Calculations on C7H6N4S in P-1 with r2SCAN+D3(BJ) yield a volume of 10.6 Å3/atom. Experiment gives it a volume of 11.13 Å³/atom (100 K, diffraction).
Calculations on BaBi2Al2O7 in R32 (ε_[0001] = -2%, uniaxial) with r2SCAN-L yield a volume of 17.5 Å3/atom.
Calculations on LuInC3N6 in R3 with HSE06 yield a volume of 14.8 Å3/atom.
Calculations on Mn8Sn in I4/mmm with PBEsol yield a volume of 11.4 Å3/atom.
With BEEF-vdW, we obtain for PS in C2/c (at 3 GPa) a volume of 21.3 Å3/atom.
Calculations on IrNi2Sn in P4/mmm with PET-OMat-S (machine-learned potential) yield a volume of 14.0 Å3/atom.
With TM, we obtain for Ca2WInO6 in Fm-3m (at p = 4 GPa) a volume of 12.9 Å3/atom.
Calculations on TiPt5P in P4/mmm with PBEsol yield a volume of 15.0 Å3/atom.
Calculations on body-centered cubic palladium with LAK yield a volume of 16.4 Å3/atom. When Pd (Fm-3m) is measured, the volume is 14.75 Å³/atom (diffraction).
Calculations on Rh7Al in Fm-3m (under biaxial strain of -1.5% in the (001) plane) with PBEsol yield a volume of 13.3 Å3/atom.
With Stillinger-Weber (force field), we obtain for Hg8Se3Te5 in P3m1 a volume of 31.5 Å3/atom.
Calculations on GaSe2 in P1 (ε_[100] = +2.4%, uniaxial) with PET-OMat-S (machine-learned potential) yield a volume of 27.7 Å3/atom.
With PET-OMat-S+D3(BJ) (machine-learned potential), we obtain for Cd4Be3S6Se in R3m a volume of 20.4 Å3/atom.
Calculations on carbon dioxide in P42/mnm with r2SCAN+rVV10 (remark: doubtful) yield a volume of 13.5 Å3/atom. In the lab, CO2 (Pa-3) shows a volume of 14.82 Å³/atom (150 K, diffraction).
With SevenNet-0 (machine-learned potential), we obtain for Y4RuNi3 in I4/mmm (+1.5% biaxial strain in the (001) plane) a volume of 19.9 Å3/atom.
Calculations on Co7Au in Fm-3m with SevenNet-0 (machine-learned potential) yield a volume of 12.0 Å3/atom.
Calculations on Ca2Cd3Cu2 in C2/m (+0.8% biaxial strain in the (001) plane) with PET-OMat-S (machine-learned potential) yield a volume of 22.4 Å3/atom.
Calculations on MnPt3 in P4/mmm (under biaxial strain of +2.4% in the (001) plane) with SevenNet-0 (machine-learned potential) yield a volume of 14.3 Å3/atom. In the lab, unstrained MnPt3 (Pm-3m) shows a volume of 14.80 Å³/atom (diffraction).
Calculations on C6Cl2N2S4 in P21/c (+1.2% biaxial strain in the (001) plane) with HSE06+D3 yield a volume of 18.2 Å3/atom. Experiment gives unstrained C6Cl2N2S4 (P21/c) a volume of 16.90 Å³/atom (293 K, diffraction).
Calculations on NiWO4 in P2/c (at 6 GPa) with PBEsol yield a volume of 10.1 Å3/atom. Experiment gives NiWO4 (P2/c) at ambient pressure a volume of 10.65 Å³/atom (diffraction).
With SevenNet-l3i5 (machine-learned potential), we obtain for Ta2Nb2CN3 in Cm a volume of 11.0 Å3/atom.
With PBEsol, we obtain for Fe6Mn3PdNi2 in P4/mmm (remark: doubtful) a volume of 11.0 Å3/atom.
With PBEsol, we obtain for Co4NiPt4Cu in Cm (at 3 GPa) a volume of 12.5 Å3/atom.
With PBEsol, we obtain for Y3Co in Cmcm a volume of 24.8 Å3/atom.
Calculations on NaMoIn2F6 in Fm-3m with PBEsol yield a volume of 15.7 Å3/atom.
Calculations on Cu2SnTe3 in Imm2 (under biaxial strain of +1% in the (010) plane) with r2SCAN+SOC yield a volume of 29.1 Å3/atom.
Calculations on NiPdSi in P4/nmm with MS-PBEl yield a volume of 12.5 Å3/atom.
With GAM, we obtain for BaVF6 in R-3m a volume of 14.7 Å3/atom.
With PET-OMat-S (machine-learned potential), we obtain for half-Heusler MgCuSb in F-43m (+1.5% biaxial strain in the (001) plane) a volume of 20.5 Å3/atom. In the lab, unstrained MgCuSb (F-43m) shows a volume of 19.55 Å³/atom (diffraction).
With EAM (force field), we obtain for Ni8Mg in I4/mmm a volume of 12.5 Å3/atom.
Calculations on SiSn in P4122 with PET-OMAD-S (machine-learned potential) yield a volume of 26.7 Å3/atom.
With HISS, we obtain for NbPdSi in Pnma (ε_[100] = +2%, uniaxial) a volume of 14.9 Å3/atom.